Q: What does r2SCAN meta-GGA give for TaVSi2As2 in P4mm?
A: The volume is 15 Å³/atom.

Q: What does SCAN give for W2GeSi3 in No. 123?
A: The calculated band gap is 0.0 eV.

Q: What does SevenNet-l3i5 (machine-learned potential) give for PbCd5Se6 in No. 12 (remark: without LO-TO splitting)?
A: The top optical phonon is 159 cm-1.

Q: What does r2SCAN meta-GGA give for TiRhCoZn in No. 216 (at 20 GPa)?
A: The calculated band gap is 0.0 eV.

Q: What does HSE06 hybrid DFT give for AgTaWMo in No. 6 (remark: doubtful: it includes the strain energy of another functional's geometry)?
A: The energy of formation is 0.4 eV/atom.

Task: estimate the r2SCAN meta-GGA result for Li2YO6I in No. 148 (at 4 GPa).
Answer: lowest optical phonon at the zone centre (negative if imaginary) 165.2 cm⁻¹, mean electronic relative permittivity 3.403, long-wavelength refractive index (mean over directions) 1.845 and birefringence (extraordinary less ordinary index) 0.028

Task: estimate the r2SCAN meta-GGA result for Ag3Sb in No. 59 (biaxially strained by +0.75% in the (010) plane).
Answer: density of states within about 0.2 eV of the Fermi level 0.189 states/eV per atom, energy relative to the unstrained cell 0.656 meV/atom and mean in-plane stress, positive in tension 0.767 GPa

Task: estimate the HSE06 hybrid DFT result for Ba3Zn2P4 in C2/m.
Answer: volume 26 Å³/atom

Task: estimate the HSE06 hybrid DFT result for VMoSi4 in C2/m.
Answer: volume 13 Å³/atom

Task: estimate the r2SCAN meta-GGA result for MgCd2ZnTe4 in Pmm2.
Answer: volume 33 Å³/atom

Q: What does PBEsol+D3(BJ) give for In6PSb5 in No. 156?
A: The calculated band gap is 0.0 eV.

Q: What does EAM (force field) give for L12 Ni3Al (+2% uniaxial strain parallel to [001]) (remark: without LO-TO splitting)?
A: The top optical phonon is 375 cm-1.

Q: What does N12-SX give for B4NAs2Sb in No. 121 (at 0.5 GPa)?
A: The calculated smallest direct gap is 2.189 eV.

Q: What does r2SCAN meta-GGA give for EuOH in No. 166 (biaxially strained by -1.5% in the (0001) plane)?
A: The net moment is 2.0 μB/atom.

Task: estimate the DFT (PBEsol) result for Y3LuAg2O4 in No. 38.
Answer: bulk modulus 86 GPa

Q: What does PET-MAD-S 1.6 (machine-learned potential) give for AuGaS2 in No. 122?
A: The volume is 21 Å³/atom.

Task: estimate the r²SCAN+rVV10 result for Sr2Ru4Ge2AsP in No. 38.
Answer: calculated band gap 0.0 eV

Q: What does SOGGA give for CaSc2Ir3 in No. 123?
A: The energy of formation is -0.6 eV/atom.

Task: estimate the optB88-vdW result for zircon LuVO4.
Answer: calculated band gap 2.9 eV
Experiment gives LuVO4 (I41/amd) a band gap of 3.76 eV (optical absorption).

Task: estimate the RPA@r²SCAN result for HfNbN2 in No. 187 (1:1 superlattice).
Answer: energy of formation -1.4 eV/atom

Q: What does DFT-LDA give for Sb2OSeS in No. 1?
A: The mean electron mass is 0.11 m_e.

Task: estimate the r²SCAN+D4+SOC result for Mg2HgZn2Se5 in No. 119 (at 1 GPa).
Answer: calculated smallest direct gap 1.412 eV

Task: estimate the r²SCAN+SOC result for MoVRuC in No. 164.
Answer: volume 12 Å³/atom

Task: estimate the evGW@r²SCAN result for Cs3KH4O4 in No. 1.
Answer: calculated band gap 6.9 eV

Task: estimate the r²SCAN+rVV10 result for NaSnAs in No. 186.
Answer: hole mass (harmonic mean over directions) 0.334 m_e

Q: What does SevenNet-0 (machine-learned potential) give for AgZnVO4 in No. 82?
A: The volume is 16 Å³/atom.

Task: estimate the PET-OMat-S (machine-learned potential) result for FePb in Cmmm.
Answer: volume 20 Å³/atom

Task: estimate the r2SCAN meta-GGA result for MgGa2SnN4 in I-42m.
Answer: energy of formation -0.5 eV/atom

Task: estimate the r²SCAN+rVV10 result for Hf4RhZn in No. 123.
Answer: volume 19 Å³/atom

Q: What does PET-MAD-S 1.6 (machine-learned potential) give for MgLaPtAu in No. 160?
A: The lowest optical phonon at the zone centre (negative if imaginary) is 75.00 cm⁻¹.

Task: estimate the HISS result for In4GaPAs4 in No. 44 (-1.6% uniaxial strain parallel to [010]).
Answer: calculated smallest direct gap 1.063 eV, energy relative to the unstrained cell 2.125 meV/atom and uniaxial stress, positive in tension -1.643 GPa

Q: What does DFT-LDA give for TaRuIrCo in No. 47?
A: The volume is 13 Å³/atom.